K2Te (Fm-3m, No. 225) by vdW-DF-cx (remark: without LO-TO splitting) => maximum zone-center phonon frequency (no LO-TO splitting) 115 1/cm
wurtzite ZnSe (P63mc) by GGA-PBE => G_VRH 26.63 GPa, aggregate Young's modulus Y (VRH) 69.05 GPa, single-crystal elastic constant C11 94.20 GPa, single-crystal elastic constant C12 42.02 GPa, single-crystal elastic constant C13 31.04 GPa; vs experiment: ZnSe (F-43m): shear modulus = 29.1 GPa, Young's modulus = 69 GPa
Bi2RuLaO6 (R3, No. 146) by GGA-PBEsol => net spin moment 0.10 μ_B/atom
zinc-blende BP (F-43m, No. 216) by PBE+D3(BJ) (remark: without LO-TO splitting) => maximum zone-center phonon frequency (no LO-TO splitting) 821 1/cm; vs experiment: highest zone-centre phonon = 794 cm⁻¹ (zinc blende, 300 K, Raman scattering)
W2MoGeSi5 (Cm, No. 8), +1% isotropic strain within the (001) plane by GGA-PBEsol => volume 13.8 Å^3/atom
ordered Hf0.5Zr0.5Cl3 (P312, No. 149), at 6 GPa by PBE+D3(BJ) => unit-cell parameter a 5.828 Å, c-axis length 5.581 Å, crystal density 4.880 g/cm³, avg. NN distance r_NN 2.470 Å, shortest bond length from Cl to its first coordination sphere 2.466 Å, maximum first-shell Cl–neighbour separation r_max 2.500 Å
LuLaTe6 (Amm2, No. 38), -1.2% uniaxial strain parallel to [100] by vdW-DF-C09 => electronic DOS in a window of about ±0.2 eV centered on the Fermi energy 0.251 states/eV per atom
WMo3S8 (Pmm2), +3.6% shear strain between [100] and [010] by r2SCAN+D3(BJ)-ATM+SOC => computed lowest direct bandgap 1.447 eV
Mn2SSe (P3m1), +0.8% biaxial strain in the (10-10) plane by GGA-PBEsol (remark: not the ground state) => average band velocity magnitude at E_F 1.735 10⁵ m/s, largest atomic spin magnetic moment 4.220 μB, strain energy 0.369 meV per atom, average in-plane normal stress (+ tensile, − compressive) 0.495 GPa
SnPSe3 (C2/m, No. 12) by rev-vdW-DF2 => mean distance between the Se site and its first-shell neighbors 2.225 Å
PbSnP2 (R3m), +4.5% biaxial strain in the (0001) plane by GGA-PBEsol => computed bandgap 0.00 eV
ordered K0.5Li0.5SbF6 (R-3m, No. 166) by GGA-PBEsol => formation energy from the elements -2.56 eV per atom
BaSr2Hf3O9 (P4/mmm) by GGA-PBEsol => average electron effective mass 0.46 mₑ
CoPd3Ni2Si3 (I-4m2, No. 119), at 12 GPa by PET-OMat-S (machine-learned potential) => volume 13.6 Å^3/atom
BaFe2P2 (I4/mmm) by GGA-PBEsol => formation energy from the elements -0.93 eV per atom
Pt2Ge (P63/mmc), at 4.5 GPa by LDA => computed bandgap 0.00 eV